Computed values

With r²SCAN, we obtain for Sn$_5$Sb$_2$Te$_8$ in I4/mmm, tetragonal a shear modulus G of 25 GPa and a modulus of elasticity of 62 GPa. Calculations on the (01-18) facet of HfTi$_3$C$_4$ in R-3m, rhombohedral with r²SCAN (remark: on (01−18), with the saddle 0.04 eV below the gas) yield an E$_a$(NH$_3$(g) dissociative adsorption, r2SCAN) of 0.00 eV. With r²SCANh, we obtain for SrZnO2 in Pnma a calculated direct band gap of 3.67 eV, a calculated band-gap energy (incl. SOC) of 3.67 eV, a theoretical density of 5.62 g/cm³ and a ΔE vs. competing phases of -13 meV/atom. In the lab, SrZnO2 (Pnma) shows a band gap of 3.95 eV (nanostructure, optical absorption edge). With HSE06 (on a learned potential's structures, which DFT didn't relax again where its forces were small, with any size correction from that potential's own relaxations, and in HSE06's lattice), we obtain for Ba$_2$Cr$_2$Ti$_4$O$_{13}$ in C2/m, monoclinic a copper interstitial migration energy along the most favorable pathway (HSE06) of 0.61 eV. Calculations on Sc$_2$As in P4/nmm, tetragonal with r²SCAN yield a γ (most stable face and termination) of 1.06 J/m². With RPBE, we obtain for the (112) surface of TaCoNi2 in I4/mmm a RPBE E$_{ad}$(NH) of -0.70 eV. Calculations on In$_2$Ga$_4$Al$_2$SbAs$_7$ in Pm, monoclinic with r²SCAN+rVV10 yield a total magnetic moment per atom of 0.00 μB/atom. With r²SCAN+rVV10, we obtain for the (100) facet of OsIn$_2$Ga in P4$_2$/mnm, tetragonal a surface energy γ of 1.50 J/m². Calculations on W$_{15}$Tc in Pm-3m, cubic with r²SCAN yield a total magnetic moment per atom of 0.00 μB/atom. With r²SCAN, we obtain for Y$_3$Sc$_3$MoSb$_2$ in P-62m, hexagonal a maximum on-site magnetic moment of 0.08 Bohr magnetons, a net magnetization of 0.01 T and an abs(P(E$_F$)) of 10 %. With RPBE, we obtain for the (100) facet of GaSn$_2$Bi in I-42d, tetragonal (remark: perhaps lowered by a distortion) a surface energy γ of 0.35 J/m². With r²SCAN, we obtain for TlB$_2$C$_6$ in P6/mmm, hexagonal a theoretical density of 3.87 g/cm³, a ΔE vs. competing phases of 171 meV/atom, a cohesive energy E$_c$ of 6.55 eV/atom and an electronic density of states at the Fermi level N(E$_F$) of 0.27 per eV per atom. Calculations on Hg$_4$CdTe$_5$ in Ima2, orthorhombic with r²SCAN+rVV10 yield a total magnetic moment per atom of 0.00 μB/atom. With r²SCAN, we obtain for Hf$_4$Pt$_4$InSn$_3$ in P-43m, cubic a calculated energy gap of 0.00 eV. Calculations on Be$_3$ReO$_3$N$_2$H in Pm, monoclinic with r²SCAN+rVV10 yield a formation energy per atom of -1.90 eV/atom. With optB86b-vdW, we obtain for TlIn4O5(OH)Cl4 in Cmc21 a calculated energy gap of 1.13 eV. With r²SCAN+rVV10, we obtain for VPO$_2$F$_6$ in P1, triclinic a theoretical density of 3.11 g/cm³, a ΔE vs. competing phases of 53 meV/atom and a cohesive energy E$_c$ of 4.66 eV/atom. With r²SCAN+rVV10, we obtain for a neutral missing Sb atom in BaSb$_2$Te$_4$ in Pnma, orthorhombic (under antimony-rich conditions) an E$_{form}$ of 1.17 eV. With r²SCANh, we obtain for In12Ga11Ge2P23 in P3m1 a total magnetic moment per atom of 0.00 μB/atom. With r²SCAN, we obtain for Ag11V12IF72 in Pm an atomic volume of 14.7 Å³ per atom. Calculations on Ag$_7$S$_4$ in P2$_1$, monoclinic with r²SCAN yield an atomic volume of 20.3 Å³ per atom. With r²SCAN+rVV10, we obtain for the (11-2) surface of CeTe2I2 in C2/m a surface energy γ of 0.20 J/m². With r²SCAN, we obtain for a neutral N vacancy in Zr2TaN3 in I4/mmm a change in total cell magnetization due to one vacancy of 0.00 Bohr magnetons. With r²SCAN+rVV10, we obtain for TbMgRhIn$_3$ in Pmma, orthorhombic an atomic volume of 21.4 Å³ per atom. With r²SCAN, we obtain for the (112) facet of ZrNi$_2$Si$_2$ in I4/mmm, tetragonal (spin-restricted) a WF of 4.65 eV. With r²SCAN+rVV10, we obtain for InTa$_3$Si$_6$N$_{12}$ in P-62m, hexagonal (remark: the magnetic order is undecided) a total magnetic moment per atom of 0.02 μB/atom. Calculations on Sc$_2$Hf$_5$Nb$_3$C$_{10}$ in C2/m, monoclinic with r²SCAN yield an atomic volume of 12.1 Å³ per atom. Calculations on the (10-12) facet of ZnZr$_4$N$_3$ in P6$_3$/mmc, hexagonal with r²SCAN yield a WF of 3.01 eV. Calculations on ReB$_6$O$_{12}$ in P-1, triclinic with r²SCAN (remark: the magnetic order is undecided) yield a total magnetic moment per atom of 0.05 μB/atom. Calculations on Cs8(SH)4(SeH)3F in Pm with r²SCAN+rVV10 yield a self-trapping energy of the hole polaron of 0.90 eV and a hole polaron level depth (ε$_{pol}$ − E$_{VBM}$) of 1.62 eV. Calculations on Ti$_6$AlC$_4$ in Cmcm, orthorhombic with r²SCAN yield an atomic volume of 12.1 Å³ per atom. With r²SCAN, we obtain for MoAl$_3$ in Immm, orthorhombic a theoretical density of 4.91 g/cm³, a ΔE vs. competing phases of 44 meV/atom, a cohesive energy E$_c$ of 4.41 eV/atom and an electronic density of states at the Fermi level N(E$_F$) of 0.33 per eV per atom.